First-principles data

Task: estimate the r²SCAN result for SrPt3O6 (space group Cmmm).
Answer: crystal density 10.33 g/cm³, ΔE vs. competing phases 27 meV per atom and cohesive energy (E_coh) 4.76 eV atom⁻¹

Q: What does r²SCAN give for Hf5GaSb3 (space group P63/mcm)?
A: The net magnetization is 0.00 μB/atom.

Q: What does the study of adsorption in the RPA (on RPBE's orbitals and r²SCAN's structures) give for the stannite-type HgCu2SiTe4(0 0 1) surface (sites: 1)?
A: The CO adsorption energy (RPA) is -0.36 eV.

Q: What does r²SCAN give for orthorhombic CoLi5N3 (space group Imm2)?
A: The ΔEf is -0.41 eV atom⁻¹.

Task: estimate the HSE06 (on a learned potential's structures, which DFT didn't relax again where its forces were small, with any size correction from that potential's own relaxations, and in HSE06's lattice) result for monoclinic Ga2Mn3O8 (space group C2/m) (remark: here with no correction for the supercell's size).
Answer: HSE06 diffusion barrier for interstitial copper along the most favourable path 0.16 eV

Q: What does r²SCAN give for triclinic Na3Ge3TaSi2O14 (space group P1)?
A: The B0 is 87 GPa.

Q: What does HSE give for monoclinic TaAg2Cs4SbTe8 (space group C2)?
A: The calculated energy gap is 1.28 eV.

Experimentally, Mo0.5W0.5Se2 (monolayer, P63/mmc) has an optical gap of 1.63 eV (monolayer, 12 K, photoluminescence). Experimentally, WMoSe4 (alloy, P63/mmc) has a smallest direct gap of 1.56 eV (optical absorption at room temperature).
Q: What does HSE06+D3 give for WMoSe4 (space group Pm)?
A: The calculated smallest valence-to-conduction band separation at the same k-point is 1.78 eV, the calculated band gap including spin-orbit coupling is 1.12 eV, the crystal density is 8.72 g/cm³ and the ΔE vs. competing phases is 2 meV per atom.